Simulation summary

In experiments on HfO2 (Pbca), the volume is 11.04 Å³/atom (diffraction). revPBE gives HfO2 (Pbca, #61) a volume of 12.0 Å³ per atom.